Computed values

## Nb3Re (Fm-3m)
r2SCAN results
V/N: 16.9 Å^3/atom

## Cs3AuO (P63/mmc)
r2SCAN results
high-frequency dielectric constant ε_∞: 4.24
frequency of the lowest-lying optic mode at the zone centre: 19 1/cm
highest phonon frequency at Γ with the non-analytical term correction: 324 1/cm
average frequency of the IR-active modes: 32 1/cm

## B3Cr2 (Cmcm), NSP calculation
r2SCAN results
V/N: 7.7 Å^3/atom
measured: B3Cr2 (Cmcm): volume = 8.10 Å³/atom (diffraction)

## Tl2SnCl6 (Fm-3m)
r2SCAN+rVV10 results
total (electronic + ionic) dielectric constant: 18.4

## magnesium tin nitride (Pmc21)
HSE06 results
V/N: 13.8 Å^3/atom

## AsCsHgRu (Pmmn)
r2SCAN results
V/N: 29.9 Å^3/atom

## KH2ClF6 (P-1)
HSE06 results
calculated minimum direct band gap: 5.69 eV
crystal density: 2.05 g/cm3

## SbSnTe (P-3m1)
r2SCAN results
negative of the ratio of the real to the imaginary part of the permittivity at 300 nm: 0.42
R(300 nm): 50 %
luminous transmittance in daylight (10 nm film): 18 %
difference in %R between polarizations (λ = 300 nm): 5 points

## Ni3BeB4 (Pmm2)
r2SCAN results
formation energy per atom: -0.12 eV atom⁻¹

## Cl5Hg4Zr (Amm2)
r2SCAN+D4 results
crystal density: 5.80 g/cm3
total DOS at the Fermi energy: 0.078 per eV per atom

## 1T-TiTe2 (P-3m1)
r2SCAN+D4, for the best-conducting or the mean polarisation results
lowest plasmon energy for the electric field along the most conductive direction or averaged over directions: 17.64 eV

## C2PdTi3 (P63/mmc)
r2SCAN results
ω_max(Γ) without LO-TO splitting: 656 1/cm
min. optical phonon freq.: 43 1/cm
root-mean-square vibrational frequency: 384 1/cm

## CuCN (R3m)
r2SCAN+D4 results
formation energy per atom: 0.37 eV atom⁻¹
measured: CuCN (phase not stated): formation enthalpy = 96.2 kJ/mol, or 0.332 eV/atom (298 K)

## BiCsO6Zr2 (P4/mmm)
PBE results
V/N: 18.7 Å^3/atom

## Ca2SbO3(OH)3 (Cm)
r2SCAN results
total (electronic + ionic) dielectric constant: 7.2

## At6Li2Ni (P-31m)
r2SCAN results
V/N: 36.5 Å^3/atom

## Li5P3Zn2 (P3m1)
r2SCAN, with polar phonons by Feynman's polaron results
electron large-polaron effective mass: 0.411 mₑ

## SiCH2Br2 (Ama2)
r2SCAN+rVV10 results
formation energy per atom: -0.52 eV atom⁻¹

## KBeSb (P63/mmc)
r2SCAN results
total magnetic moment per atom: 0.00 μB/atom

## Be2Rh3 (I4/mmm)
isotropic Eliashberg theory in r2SCAN results
superconducting critical temperature T_c from the isotropic Eliashberg equations: 1.8 K

## LiSrH2F (P-3m1)
r2SCAN results
crystal density: 3.48 g/cm3
energy relative to competing phases: 28 meV atom⁻¹
cohesive energy per atom: 3.43 eV atom⁻¹

## AsSr (P63/mmc)
r2SCAN results
V/N: 31.0 Å^3/atom

## BaCaCu2Si2 (P-3m1)
r2SCAN results
energy width ΔE of the transparent range above the lowest plasmon resonance: 0.00 eV
spectral width of the hyperbolic region: 0.06 eV
CIE 1976 a,b chroma: 8
L* value: 80
colour coordinate a*: -2
b* color value (+ yellow, − blue): 8

## Na4O5W (P-1)
r2SCAN+rVV10 results
total magnetic moment per atom: 0.00 μB/atom